{"compound": "rock-salt ThSe", "method": "r2SCAN meta-GGA", "bulk elastic modulus [GPa]": 107, "experiment": "bulk modulus = 125 GPa (high-pressure X-ray diffraction)"}
{"compound": "In₂Li₅Te", "space_group": "P3m1, trigonal", "method": "r²SCAN+rVV10", "bulk elastic modulus [GPa]": 30}
{"compound": "IrReV₂", "space_group": "Fm-3m, cubic", "system": "no spin", "method": "r2SCAN meta-GGA", "bulk elastic modulus [GPa]": 297}
{"compound": "TiBeB", "space_group": "P63/mmc", "method": "r2SCAN meta-GGA", "bulk elastic modulus [GPa]": 185}
{"compound": "Ti₂BiNaO₆", "space_group": "R-3, rhombohedral", "method": "r²SCAN+rVV10", "bulk elastic modulus [GPa]": 62}
{"compound": "Bi₂SrTe₄", "space_group": "R-3m, rhombohedral", "method": "r²SCAN+rVV10", "bulk elastic modulus [GPa]": 30}
{"compound": "Mg₂PN₃", "space_group": "Cmc2₁, orthorhombic", "method": "DFT (PBE)", "bulk elastic modulus [GPa]": 149}
{"compound": "OsHfLiSb", "space_group": "F-43m, cubic", "method": "r2SCAN meta-GGA", "bulk elastic modulus [GPa]": 162}
{"compound": "Ni2Si", "space_group": "Pnma", "method": "r2SCAN meta-GGA", "bulk elastic modulus [GPa]": 215, "experiment": "bulk modulus = 147 GPa (Pbnm, third-order Birch-Murnaghan fit to 75 GPa, X-ray diffraction)"}
{"compound": "Rh₉WV₂", "space_group": "R-3m, rhombohedral", "method": "r2SCAN meta-GGA", "bulk elastic modulus [GPa]": 289}
{"compound": "Hg₂Rh₆B", "space_group": "P-3m1, trigonal", "method": "r2SCAN meta-GGA", "bulk elastic modulus [GPa]": 203}
{"compound": "MnO₂", "space_group": "Pbcn, orthorhombic", "method": "r²SCAN+U", "bulk elastic modulus [GPa]": 229, "experiment": "MnO2 (pyrolusite, P42/mnm): bulk modulus = 260 GPa (isothermal)"}
{"compound": "Zr₂BS", "space_group": "R-3m, rhombohedral", "method": "r2SCAN meta-GGA", "bulk elastic modulus [GPa]": 144}
{"compound": "VMgNaO₄", "space_group": "R-3, rhombohedral", "method": "r²SCAN+rVV10", "bulk elastic modulus [GPa]": 75}
{"compound": "BeO", "space_group": "P4₂/mnm, tetragonal", "method": "DFT (PBE)", "bulk elastic modulus [GPa]": 197, "experiment": "BeO (wurtzite, P63mc): bulk modulus = 224 GPa"}
{"compound": "Co₂ThB₆", "space_group": "Immm, orthorhombic", "method": "r2SCAN meta-GGA", "bulk elastic modulus [GPa]": 242}
{"compound": "CoTiB", "space_group": "Pnma, orthorhombic", "method": "r2SCAN meta-GGA", "bulk elastic modulus [GPa]": 242}
{"compound": "Cu2Sb-type AlMnGe", "method": "r2SCAN meta-GGA", "bulk elastic modulus [GPa]": 110}
{"compound": "LaPdAs", "space_group": "P63/mmc", "method": "r2SCAN meta-GGA", "bulk elastic modulus [GPa]": 99}
{"compound": "LaLiGe", "space_group": "P-62m, hexagonal", "method": "r2SCAN meta-GGA", "bulk elastic modulus [GPa]": 53}
{"compound": "Zn₄NaAs₃", "space_group": "R-3m, rhombohedral", "method": "r2SCAN meta-GGA", "bulk elastic modulus [GPa]": 49}
{"compound": "Cu₄ScYSi₄", "space_group": "P4/mmm, tetragonal", "method": "DFT (PBE)", "bulk elastic modulus [GPa]": 119}
{"compound": "Zn₂Au₄Sc₃", "space_group": "Amm2, orthorhombic", "method": "r2SCAN meta-GGA", "bulk elastic modulus [GPa]": 110}
{"compound": "Y3NiIr2Sn3", "space_group": "P-62m", "system": "no spin", "method": "r2SCAN meta-GGA", "bulk elastic modulus [GPa]": 118}
{"compound": "rock-salt CsF", "space_group": "Fm-3m, cubic", "method": "r²SCAN+rVV10", "bulk elastic modulus [GPa]": 29, "experiment": "bulk modulus = 23.5 GPa (NaCl structure, 298 K, adiabatic)"}
{"compound": "Al₂TlAsO₆", "space_group": "P-3, trigonal", "method": "r²SCAN+rVV10", "bulk elastic modulus [GPa]": 55}
{"compound": "ThLiSi", "space_group": "I4/mmm, tetragonal", "method": "r2SCAN meta-GGA", "bulk elastic modulus [GPa]": 43}
{"compound": "CuK₅O₂S", "space_group": "P4/mmm, tetragonal", "method": "r²SCAN+rVV10", "bulk elastic modulus [GPa]": 30}
{"compound": "GaIrTi", "space_group": "P6₃/mmc, hexagonal", "method": "DFT (PBE)", "bulk elastic modulus [GPa]": 183}
{"compound": "LuCu2", "space_group": "P6/mmm", "method": "DFT (PBE)", "bulk elastic modulus [GPa]": 86}
{"compound": "orthorhombic NiMo₂B₂", "method": "r2SCAN meta-GGA", "bulk elastic modulus [GPa]": 315}
{"compound": "antifluorite Li₂Te", "space_group": "Fm-3m, cubic", "method": "r2SCAN meta-GGA", "bulk elastic modulus [GPa]": 27}